DFT results

Measurements on unstrained Ta2O5 (α, tetragonal) find a density of 8.53 g/cm³ (X-ray). According to GGA-PBE, Ta2O5 [No. 59] (-1.5% biaxial strain parallel to (010)) has an a-axis length of 3.812 Å, a b of 13.28 Å, a length of lattice vector c of 3.847 Å, a density of 7.540 g/cm³, a ⟨d_NN⟩ of 1.938 Å and a shortest Ta–X distance (X in the first shell) of 1.916 Å.

According to LDA, HfTa2Fe [No. 123] has a magnetization M of 0.1 μ_B/atom.

At the Buckingham (force field) level, rutile TiO2 [P42/mnm] (+1.5% biaxial strain in the (001) plane) shows a strain energy per atom of 6.235 meV/atom and a direction-averaged in-plane stress σ_ip (positive for tension) of 6.434 GPa.

According to LDA, BN [No. 187] (+1.5% biaxial strain parallel to (0001)) has a strain energy per atom of 13.17 meV/atom and a direction-averaged in-plane stress σ_ip (positive for tension) of 16.17 GPa.

According to LDA, RuIrGa2 [No. 123] (constrained to the RuNiGa2 lattice) has a DOS at E_F of 0.430 states/eV per atom and an average Fermi velocity of 5.180 10⁵ m/s.

At the GGA-PBE level, CuAu-ordered GaAs0.5Sb0.5 shows a formation enthalpy of -0.2 eV per atom.

At the LDA level, Ga3BP4 [No. 160] shows a formation enthalpy of -0.3 eV per atom.

According to SevenNet-l3i5 (machine-learned potential), Al3As2Sb [No. 21] has an isotropic shear modulus μ (Hill approximation) of 26.38 GPa, a polycrystalline Young's modulus (Hill) of 69.06 GPa, a maximum zone-centre vibrational frequency of the computational cell of 343.3 1/cm, a total-energy difference E − E(ordered I-4m2) of 4.681 meV/atom, a ν_H of 0.309 and a Vickers hardness (empirical model) of 3.983 GPa.

At the GGA-PBE level, BaIn4Si3 [No. 123] (+2.4% axial strain along [100] at fixed cross-section) shows a ⟨d_NN⟩ of 2.889 Å, a shortest Ba–X distance (X in the first shell) of 3.612 Å and a d_max from Ba to its first coordination shell of 3.833 Å.

At the r2SCAN+rVV10 level, Th2N2BrCl [No. 11] (-1.5% biaxial strain parallel to (001)) shows a strain energy per atom of 4.378 meV/atom and a direction-averaged in-plane stress σ_ip (positive for tension) of -2.376 GPa.

According to GGA-PBE, an isolated sheet of NbW2S5Se (-3% uniaxial strain along the shortest lattice vector) has a density of states within about 0.2 eV of the Fermi energy of 0.427 states/eV per atom, a strain energy per atom of 11.92 meV/atom and a uniaxial stress (tension positive) of -3.990 N/m.

According to LDA, FeCo2Ni [No. 123] (+3.6% biaxial strain parallel to (001)) has a magnetization M of 1.5 μ_B/atom.

According to GGA-PBEsol, ZrNb5N6 [No. 187] has a density of states within about 0.4 eV of the Fermi energy of 0.253 states/eV per atom.

Measurements on unstrained K2SnTe3 (Cmce) find a volume of 36.01 Å³/atom (170 K, diffraction). According to PBE+D3, K2SnTe3 [No. 64] (-2.25% biaxial strain parallel to (010)) has a volume of 36 Å3/atom.

At the r²SCAN level, AuZn3 [No. 166] shows a density of states within about 0.2 eV of the Fermi energy of 0.257 states/eV per atom and an average Fermi velocity of 10.61 10⁵ m/s.

At the PBE+D3(BJ) level, CuGaO2 [Cmmm] (started as Cmmm (form 1)) shows a formation enthalpy of -1.1 eV per atom.

At the r²SCAN level, α-NaAlO2 (uniaxial strain ∥ [1-100]: +1%) (remark: doubtful) shows a reciprocal of the direction-averaged inverse hole effective mass of 2.326 m_e.

At the optB88-vdW level, BaAl2 [Fd-3m] (remark: without LO-TO splitting) shows a maximum zone-center phonon frequency (no LO-TO splitting) of 222 1/cm.

At the PET-OMat-S (machine-learned potential) level, CsCl-type RuSi [Pm-3m] (-2% biaxial strain in the (001) plane) (remark: without LO-TO splitting) shows a maximum zone-center phonon frequency (no LO-TO splitting) of 260 1/cm.

At the PET-OMat-S (machine-learned potential) level, CoCu [No. 67] shows a formation enthalpy of 0.1 eV per atom.

According to PET-OMAD-S (machine-learned potential), Rb2MgZnF6 [No. 123] (-0.75% biaxial strain parallel to (001)) has a strain energy per atom of 0.661 meV/atom and a direction-averaged in-plane stress σ_ip (positive for tension) of -1.052 GPa.

According to GGA-PBEsol, Sn2Ge3Si3 [Cm] (-1.2% uniaxial strain along [100]) has a d_max from Sn to its first coordination shell of 2.752 Å and a ⟨ε_⊥⟩ of 0.246 %.

According to PET-OMat-S (machine-learned potential), InGa4AlAs6 [No. 8] has a volume of 25 Å3/atom.

According to r²SCAN, ThNi2 [No. 191] has a lowest ω_opt(Γ) (< 0 if imaginary) of 92.67 1/cm.